crystal & symmetry & case & experiment & theory & remark & result \\
\hline
Heusler MgPd₂Sb & - & (110) surface plane, 4.6 Å thick layer & - & LDA & - & computed band gap 0.00 eV \\
monoclinic N₅Ti₆ & C2/m, No. 12 & - & - & r2SCAN & - & lattice constant a 5.184 Å; lattice constant b 8.961 Å; lattice constant c 5.183 Å; density 5.229 g/cm³; mean distance to the nearest neighbour 2.045 Å; β of the conventional cell 109.6 ° \\
monoclinic CoMo₄NbTa₂W & Cm, No. 8 & - & - & r2SCAN & doubtful: it includes the strain energy of another functional's geometry & energy of formation -0.05 eV/atom \\
cubic Cs₃FO₄Te & P4̄3m, No. 215 & Cl_O center, on 1 of 16 sublattice sites & - & PBEsol & doubtful & computed widest gap near the Fermi level 1.573 eV \\
trigonal AlMo₂ & P3̄m1, No. 164 & - & - & r2SCAN & - & lattice constant a 4.421 Å; lattice constant c 2.716 Å; density 7.908 g/cm³; mean distance to the nearest neighbour 2.664 Å; shortest distance between two atoms 2.638 Å \\
tetragonal Br₄Cs₂I₂Sn & I4/mmm, No. 139 & (100) surface plane, 4.0 Å thick layer & - & PBEsol & - & electron affinity 4.67 eV \\
Ca5Al4 & C2/m & neutral Al vacancy (next to 2 Al), 36-atom cell, Al-rich & - & PBEsol & - & defect formation energy 0.74 eV \\
hexagonal CdSnYb & P6̄2m, No. 189 & - & a = 7.594, c = 4.679 Å (hexagonal, 300 K, powder XRD) & r2SCAN & - & lattice constant a 7.595 Å; lattice constant c 4.632 Å; density 8.703 g/cm³; mean distance to the nearest neighbour 3.017 Å; shortest distance between two atoms 2.899 Å \\
monoclinic Bi₃S₃SbTe₃ & Cm, No. 8 & As_S center (next to 3 Bi), on 1 of 9 sublattice sites & - & rVV10 & - & lattice constant a 7.509 Å; lattice constant b 4.297 Å; lattice constant c 19.38 Å; mean distance from the doped site to its 3 nearest neighbours 2.749 Å; change in volume per atom 1.243 % \\
monoclinic PtS₈Se₂Sn₄ & Cm, No. 8 & - & - & r2SCAN+D3(BJ)-ATM & doubtful & hole mass (harmonic mean over directions) 0.645 m_e \\
orthorhombic Cu₅Ni & Amm2, No. 38 & (010) surface plane, 5.0 Å thick layer & - & vdW-DF2 & - & density of states within about 0.2 eV of the Fermi level 0.506 states/eV per atom \\
orthorhombic AuCa₂Pt & Amm2, No. 38 & - & - & r2SCAN+D3(BJ)-ATM & - & volume 23.5 Å³/atom \\
cubic Al₄BaSr & F4̄3m, No. 216 & La_Sr center, on 1 of 4 sublattice sites & - & PET-OMAD-S (machine-learned potential) & - & substitution energy -0.50 eV \\
monoclinic lanthanum vanadate & - & Y_La center, on 1 of 4 sublattice sites & - & r2SCAN & - & lattice constant a 6.698 Å; lattice constant b 7.212 Å; lattice constant c 8.335 Å; mean distance from the doped site to its 9 nearest neighbours 2.517 Å; change in volume per atom -2.755 % \\
rhombohedral C₇GeSi₆Sn₂ & R3m, No. 160 & V_Sn⁰ center (site 1 of 2), simulation box of 48 atoms & - & HSE06 & - & density of states within about 0.4 eV of the Fermi level 0.120 states/eV per atom \\
AgGa2Al5 & C2/m & Zn substituting for Ag, 1 in 4 & - & r2SCAN & - & density of states within about 0.4 eV of the Fermi level 0.321 states/eV per atom \\